In the lab, SbO2 (Pna21) shows a band gap of 3.26 eV (powder, UV-vis absorption at room temperature).
Task: estimate the DFT (r2SCAN) result for clinocervantite (SbO2).
Answer: computed lowest direct bandgap 2.732 eV